First-principles data

With PBEsol, we obtain for Zn substituting for Al in TaOs2Al [Fm-3m] (1 in 8) a substitutional energy of 1.50 eV.

Calculations on VFeCoAl [F-43m] with LDA yield a net spin moment of 0.21 μ_B/atom.

Calculations on a neutral O vacancy (next to 3 Al) in monoclinic YAl3O6 [C2/m] (calculated in a cell of 30 atoms) with HSE06@PBE yield a computed widest band gap in the vicinity of the Fermi level of 3.080 eV and a computed energy separation between the highest filled and lowest empty states of 3.080 eV.

Calculations on a sheet of monoclinic TiSnS4 [C2/m] (layer number N = 1) with r²SCAN+rVV10 yield an electron affinity (EA) of 6.37 eV.

Calculations on TiSiC2 [P63mc] with PBEsol (remark: doubtful) yield a ⟨ε_∞⟩ of 15.08 and a mean long-wavelength refractive index of 3.883.

Calculations on the (100) surface of NbMo [Cmmm] (12.9 Å film) with WC (remark: doubtful) yield a DOS within ~0.2 eV of E_F of 0.995 states/eV per atom.

Calculations on a neutral N vacancy (site 1 of 4) in monoclinic Hf4ZrCN4 [Cm] (calculated in a cell of 30 atoms) with PBEsol yield a DOS within ~0.4 eV of E_F of 0.280 states/eV per atom.

Calculations on a neutral Te vacancy (site 1 of 4) in triclinic BiSb3Se2Te4 [P1] (30-atom cell, chemical potentials of the pure elements) with LDA (remark: doubtful: it includes the strain energy of another functional's geometry) yield a formation energy of 1.50 eV.

With r²SCAN, we obtain for the (110) surface of LiI [Fm-3m] (10.6 Å film) an IP of 6.03 eV. As measured, LiI (Fm-3m) has an ionisation energy of 7.3 eV (photoemission threshold).

Calculations on a B atom occupying a Ge lattice site (site 3 of 4) in triclinic Ge2Si [P-1] (on 1 of 16 sublattice sites) with GFN1-xTB (tight binding) yield a computed energy separation between the highest filled and lowest empty states of 0.000 eV.

Calculations on neutral Pt on the Y site in cubic YPtBi [F-43m] (24-atom cell, chemical potentials of the pure elements) with r²SCAN+rVV10 yield a formation energy of 5.02 eV.

Calculations on orthorhombic GaZn [Fmm2] with PBE yield a V/N of 18.1 Å^3/atom.

Calculations on a neutral Ge vacancy in CaCl2-type GeO2 (-1% biaxial strain in the (100) plane, 24-atom supercell) with optB86b-vdW (remark: doubtful: the moment doesn't fit the electron count, so bands are partly filled on this k-mesh) yield a total spin magnetic moment of the cell of 3.659 μB and a maximum local spin moment of 0.470 μB.

Calculations on a sheet of ordered Bi2Te0.5S2.5 with PBE yield a computed energy gap of 1.02 eV.

With PBE+D3(BJ), we obtain for CuPt-ordered In0.5Al0.5P(11-20) surface (8.1 Å thin film) an electron affinity (EA) of 4.03 eV.

Calculations on θ-Al2Cu(101) surface (9.5 Å thin film) with EAM (force field) yield an E_surf of 1.22 J/m^2.

Calculations on the (11-20) surface of Al2NP [R3m] (6.9 Å film) with PBEsol yield an average nearest-neighbor distance ⟨d_NN⟩ of 1.972 Å, a slab thickness between the outermost nuclei of 6.326 Å and a shortest nearest-neighbor distance of 1.821 Å.

Calculations on tetragonal InBi [P4/nmm] with PBEsol yield a V/N of 29.1 Å^3/atom. Measurements on InBi (P4/nmm) find a volume of 29.88 Å³/atom (diffraction).

Calculations on tetragonal ScGe2NbO8 [I-4] with SCAN yield a computed widest band gap in the vicinity of the Fermi level of 3.369 eV and a computed energy separation between the highest filled and lowest empty states of 3.369 eV.

With r²SCAN+rVV10, we obtain for monoclinic ordered Cd0.25Mg0.25Zn0.5S0.75Se0.25 [Cm] a V/N of 22.2 Å^3/atom.

Calculations on rhombohedral ordered Sn0.25Ge0.75(11-20) surface [R3m] (H-terminated 8.5 Å slab) with RPBE yield an IP of 4.45 eV.

With PBEsol, we obtain for orthorhombic ordered RbAg4Te1.5Se1.5 [Pmm2] a ΔE_f of -0.27 eV atom⁻¹.

With PBEsol, we obtain for a (010) film of TaMo (about 14 Å thick ({110} on the underlying cubic axes), with W for the outermost Ta) an electron work function of 4.70 eV.

Calculations on a neutral As vacancy (site 1 of 5) in monoclinic ordered In0.8Al0.2As [Cm] (30-atom cell, chemical potentials of the pure elements) with PBE yield a formation energy of 2.18 eV.